Computed values

Al2WMo (C2/m), +2% biaxial strain in the (001) plane by PBE -> electronic DOS in a window of about ±0.2 eV centered on the Fermi energy 0.525 states/eV per atom, ⟨vF⟩ 6.057 10⁵ m/s
NbMoN2 (P-3m1) by PBE -> electronic DOS in a window of about ±0.2 eV centered on the Fermi energy 0.390 states/eV per atom
ordered Sn0.5Ge1.5Pb (I-4m2) by TPSS -> electronic DOS in a window of about ±0.2 eV centered on the Fermi energy 0.143 states/eV per atom
SnTe4Ti (P2/m) by PBE -> electronic DOS in a window of about ±0.2 eV centered on the Fermi energy 0.517 states/eV per atom
IrRu (P-6m2), (0001)-plane biaxial strain: -3% by RPBE -> electronic DOS in a window of about ±0.2 eV centered on the Fermi energy 0.886 states/eV per atom, ⟨vF⟩ 5.947 10⁵ m/s
BaGeMn (P4/nmm), (001)-plane biaxial strain: -1.6% by PBE -> electronic DOS in a window of about ±0.2 eV centered on the Fermi energy 0.559 states/eV per atom, highest spin magnetic moment among all atomic sites 3.350 μ_B, strain energy Es 2.293 meV per atom, average in-plane normal stress (+ tensile, − compressive) -0.729 GPa; vs measured: unstrained BaGeMn (P4/nmm): ordered moment = 3.7 μB (for Mn, by neutron diffraction)
Ge3Ni2Pd2Si (Pm) by r2SCAN -> electronic DOS in a window of about ±0.2 eV centered on the Fermi energy 0.345 states/eV per atom
CoFe (R-3m), fixed FePd cell by PBEsol -> electronic DOS in a window of about ±0.2 eV centered on the Fermi energy 1.233 states/eV per atom, ⟨vF⟩ 2.675 10⁵ m/s, electron spin polarization in an energy window around EF -73.31 %, highest spin magnetic moment among all atomic sites 2.829 μ_B; vs measured: unstrained Fe0.5Co0.5 (B2, Pm-3m): ordered moment = 3 μB (for Fe, ordered alloy, approximate value, polarised neutron diffraction)
B2 ScCd (Pm-3m) by AM05 -> electronic DOS in a window of about ±0.2 eV centered on the Fermi energy 1.110 states/eV per atom, ⟨vF⟩ 3.122 10⁵ m/s
dyscrasite (Ag3Sb) (Pmm2), +1.5% (001) biaxial strain, out-of-plane dimension fixed by r2SCAN -> electronic DOS in a window of about ±0.2 eV centered on the Fermi energy 0.300 states/eV per atom, ⟨vF⟩ 9.117 10⁵ m/s, strain energy Es 4.834 meV per atom, average in-plane normal stress (+ tensile, − compressive) 2.501 GPa
CGe2Sn3 (I-4m2) by LDA -> electronic DOS in a window of about ±0.2 eV centered on the Fermi energy 0.138 states/eV per atom, GH 36.07 GPa, polycrystalline Young's modulus (Hill) 92.30 GPa, stiffness matrix element C11 118.3 GPa, stiffness matrix element C12 40.98 GPa, stiffness matrix element C13 50.62 GPa
NbO6Sr2Ti (P4/mmm), ε = +1.5% along [100], all other strain components zero by PW91 -> electronic DOS in a window of about ±0.2 eV centered on the Fermi energy 0.206 states/eV per atom
CuPd3Sn2 (Immm) by PBEsol (remark: doubtful: it relaxed to a cell whose proportions differ from the given one's by over 8%) -> electronic DOS in a window of about ±0.2 eV centered on the Fermi energy 0.386 states/eV per atom
ordered Ta0.2Nb0.8C (C2/m) by PBE -> electronic DOS in a window of about ±0.2 eV centered on the Fermi energy 0.346 states/eV per atom
Bi3Ga2In (P3m1) by LDA -> electronic DOS in a window of about ±0.2 eV centered on the Fermi energy 0.142 states/eV per atom
ReS3SeSn (P3m1) by optB86b-vdW -> electronic DOS in a window of about ±0.2 eV centered on the Fermi energy 0.501 states/eV per atom
CuIn2Te4 (I-4), +2% (100) biaxial strain, out-of-plane dimension fixed by SCAN -> electronic DOS in a window of about ±0.2 eV centered on the Fermi energy 0.535 states/eV per atom
CGe3 (R3m) by PBEsol -> electronic DOS in a window of about ±0.2 eV centered on the Fermi energy 0.148 states/eV per atom
β-Hf, at 2 GPa by BLYP -> electronic DOS in a window of about ±0.2 eV centered on the Fermi energy 1.871 states/eV per atom, ⟨vF⟩ 4.005 10⁵ m/s, stiffness matrix element C11 85.33 GPa, stiffness matrix element C12 120.8 GPa, stiffness matrix element C44 45.61 GPa
ordered W0.5Mo0.5Ru3 (P-6m2), (0001)-plane biaxial strain: +2% by r²SCAN+rVV10 -> electronic DOS in a window of about ±0.2 eV centered on the Fermi energy 1.012 states/eV per atom
Mg4P2Se (P4/mmm) by r2SCAN -> electronic DOS in a window of about ±0.2 eV centered on the Fermi energy 0.404 states/eV per atom
NZr (P63/mmc) by PBE -> electronic DOS in a window of about ±0.2 eV centered on the Fermi energy 0.275 states/eV per atom, GH 143.3 GPa, polycrystalline Young's modulus (Hill) 359.9 GPa, stiffness matrix element C11 472.7 GPa, stiffness matrix element C12 139.4 GPa, stiffness matrix element C13 118.8 GPa; vs measured: NZr (fcc, Fm-3m): Young's modulus = 510 GPa; NZr (rock salt, Fm-3m): shear modulus = 153 GPa (average shear modulus)
MoWB2 (I41md) by LAK -> electronic DOS in a window of about ±0.2 eV centered on the Fermi energy 0.304 states/eV per atom
Sr2OsO2S2 (Imm2) by r2SCAN -> electronic DOS in a window of about ±0.2 eV centered on the Fermi energy 0.350 states/eV per atom
NiAs-type AsCo by LDA -> electronic DOS in a window of about ±0.2 eV centered on the Fermi energy 0.600 states/eV per atom, ⟨vF⟩ 5.008 10⁵ m/s
Ru2Si4TaTi (P2/m) by r2SCAN -> electronic DOS in a window of about ±0.2 eV centered on the Fermi energy 0.491 states/eV per atom
As2BaNiPd (I-4m2), (110)-plane biaxial strain: -0.5% by PBEsol -> electronic DOS in a window of about ±0.2 eV centered on the Fermi energy 0.694 states/eV per atom, strain energy Es 0.136 meV per atom, average in-plane normal stress (+ tensile, − compressive) -0.318 GPa
Co3Fe (Pmmm), -2% strain applied along the [010] axis by PBEsol -> electronic DOS in a window of about ±0.2 eV centered on the Fermi energy 1.021 states/eV per atom, ⟨vF⟩ 2.985 10⁵ m/s, electron spin polarization in an energy window around EF -54.39 %, highest spin magnetic moment among all atomic sites 2.441 μ_B, strain energy Es 1.942 meV per atom, uniaxial stress (tension positive) -2.658 GPa
Ge2S2SeTe, two-dimensional (2D) nanosheet by PBEsol (remark: doubtful) -> electronic DOS in a window of about ±0.2 eV centered on the Fermi energy 0.308 states/eV per atom
AlCo (Pm-3m), fixed RhAl cell by LDA -> electronic DOS in a window of about ±0.2 eV centered on the Fermi energy 0.612 states/eV per atom, ⟨vF⟩ 2.717 10⁵ m/s, highest spin magnetic moment among all atomic sites 0.000 μ_B
Co2Cu2Ni (R3m) by LAK -> electronic DOS in a window of about ±0.2 eV centered on the Fermi energy 0.597 states/eV per atom, electron spin polarization in an energy window around EF -56.45 %, highest spin magnetic moment among all atomic sites 1.926 μ_B
CuHO6P2 (R32) by PBEsol (remark: doubtful) -> electronic DOS in a window of about ±0.2 eV centered on the Fermi energy 0.084 states/eV per atom